DFT results

Compound  Symmetry  System  Theory  Volume [Å3/atom]  lab value
BaZrPt  P4/nmm  -  mBEEF  28.5  -
wurtzite zinc selenide  P6₃mc  -  r2SCAN meta-GGA  22.7  volume = 22.39 Å³/atom (diffraction)
LiZrRhSn  F-43m  -  HISS  16.4  -
cubic Ti₇Ge  Pm3̄  -  HSE06 hybrid DFT  16.7  -
orthorhombic AlV₂  Cmcm  -  HISS  13.5  -
monoclinic FeRbTe₂  C2/c  -  HSE06 hybrid DFT  37.8  -
rhombohedral tantalum monoxide  R3̄m  -  r2SCAN meta-GGA  11.0  TaO (Fm-3m): volume = 10.50 Å³/atom (diffraction)
MnP-type platinum monogermanide  Pnma  -1.5% (100) biaxial strain  HSE12s+SOC  15.9  unstrained PtGe (Pnma): volume = 16.14 Å³/atom (diffraction)
hexagonal InScSe₂  P6₃/mmc  -  MACE-MPA-0 (machine-learned potential)  25.9  -
cubic Zn₂PtHf  F4̄3m  -  r2SCAN meta-GGA  15.9  -
rhombohedral ordered MgSe₀.₂₅Te₀.₇₅  R3m  -  DFT (PBEsol)  31.5  -
cubic SnCuSb  F4̄3m  -  SevenNet-0 (machine-learned potential)  23.6  -